Formula  Symmetry  System  measured  Method  Remark  Result
InGaTeS  Cm  ordering with Cm symmetry, 50% of pairs unlike  -  rev-vdW-DF2  -  volume 29 Å³ per atom
Ge2Pb7C3  Cm  -  -  DFT (PBEsol)  -  density of states within about 0.4 eV of the Fermi level 0.363 states/eV per atom
Ni2PdIn4  R-3m  -  -  r2SCAN meta-GGA  -  bulk modulus 95 GPa
TiMo5Al2  P-4m2  -  -  r2SCAN meta-GGA  -  volume 15 Å³ per atom
MnCoSi  I4mm  in the MnCoGe lattice  unstrained MnCoSi (TiNiSi type, Pnma): ordered moment = 2.6 μB (for Mn)  DFT (PBEsol)  -  elastic constant C12 60.23 GPa; elastic constant C13 121.5 GPa; elastic constant C33 195.6 GPa; elastic constant C44 100.4 GPa; largest spin moment on one atom 2.115 μB; Poisson's ratio (Hill average) 0.277
Zr3TiSb4  P3m1  -  -  SevenNet-l3i5 (machine-learned potential)  -  bulk modulus 88 GPa
CsPbI3  Cmcm  on the lattice of TlPbI3  -  r2SCAN meta-GGA  -  calculated smallest direct gap 2.651 eV
Sr2AuAl  Amm2  -  -  HSEsol  -  volume 31 Å³ per atom
Sr2SiPtO6  I4/m  in the Sr2TiPtO6 lattice  -  HSE06 hybrid DFT  -  mean distance to the nearest neighbour 2.028 Å; mean distance from the Si site to its 6 nearest neighbours 1.861 Å
FeCo3Al2  P4/mmm  -  -  MACE-MPA-0 (machine-learned potential)  -  lowest optical phonon at the zone centre (negative if imaginary) 147.5 cm⁻¹
K2SrCdSb2  P-4m2  in the Rb2SrCdSb2 lattice  -  HSE06 hybrid DFT  doubtful  hole mass (harmonic mean over directions) 0.350 m_e
famatinite-type Cu3SbSe4  -  uniaxial strain ε = -1% along [001]  -  r2SCAN meta-GGA  -  mean transverse strain 0.402 %
Al2Ga3N3As2  C2  -1.5% (001) biaxial strain  -  HSE06 hybrid DFT  -  volume 14 Å³ per atom
Ag12In3Sn  P4/mmm  -  -  vdW-DF2  doubtful: it includes the strain energy of another functional's geometry  formation energy 0.2 eV per atom
Pb2CdSnS4  P4mm  -  -  PET-OMat-S (machine-learned potential)  -  formation energy -0.5 eV per atom
B6NP4As  P3m1  under 10 GPa  -  PET-MAD-S 1.6 (machine-learned potential)  -  volume 11 Å³ per atom
Li4In2Al2Se3S5  P1  -0.5% (100) biaxial strain  -  DFT (PBEsol)  doubtful  hole mass (harmonic mean over directions) 0.623 m_e
NbFe2Ni8  C2/m  -  -  DFT (PBEsol)  -  volume 11 Å³ per atom
hemusite (Cu6SnMoS8)  -  -  -  B3PW91  -  calculated smallest direct gap 2.151 eV
HfGe2  Cmcm  -  band gap = 0 eV (a metal, no gap)  LAK  -  calculated band gap 0.0 eV
Ca3Ga4Si2  C2/m  +2% axial strain along [100] at fixed cross-section  -  DFT (PBEsol)  -  density of states within about 0.2 eV of the Fermi level 0.303 states/eV per atom; energy relative to the unstrained cell 2.215 meV/atom; uniaxial stress, positive in tension 1.825 GPa
CrO  P4_2/mmc  -2.4% biaxial (001) strain at constant perpendicular cell length  -  DFT (PBEsol)  -  magnetic moment 0.0 μB per atom
SrPd2Si2  P4/nmm  -  -  HLE17  -  density of states within about 0.2 eV of the Fermi level 0.453 states/eV per atom
CaWMnP2  I-4m2  uniaxial strain ε = +1% along [100]  -  r2SCAN meta-GGA  doubtful  volume 18 Å³ per atom
Mg4SnTe4Se  Cm  -  -  DFT-LDA  -  calculated band gap 1.4 eV
Ca2W2N5  C2/m  -  -  DFT (PBEsol)  -  volume 14 Å³ per atom
Zr2CoNi3Ge3  Amm2  -  -  HSE06 hybrid DFT  -  volume 14 Å³ per atom
PN2F5  Immm  -  -  HSE06+D3  -  calculated band gap 9.2 eV
U2Mn  P6/mmm  -  -  r2SCAN meta-GGA  doubtful  density of states within about 0.2 eV of the Fermi level 1.390 states/eV per atom; mean Fermi velocity 2.545 10⁵ m/s; spin polarisation near the Fermi level 15.79 %; shear modulus (Hill average) 133.6 GPa; Young's modulus (Hill average) 294.7 GPa; elastic constant C11 292.8 GPa
Rb3ErV2O8  P-3m1  in the K3ErV2O8 lattice  -  r2SCAN meta-GGA  -  largest spin moment on one atom 2.927 μB
Fe3Pt  P2/m  -  Fe3Pt (Pm-3m): volume = 12.97 Å³/atom (diffraction)  DFT (PBEsol)  -  volume 13 Å³ per atom
ordered ZnGa0.5Al0.5  C2/m  -  -  DFT (PBEsol)  -  shear modulus (Hill average) 18.88 GPa; Young's modulus (Hill average) 52.44 GPa; Poisson's ratio (Hill average) 0.389; longitudinal speed of sound in a polycrystal 4.116 km/s; transverse speed of sound in a polycrystal 1.756 km/s; elastic Debye temperature 237.4 K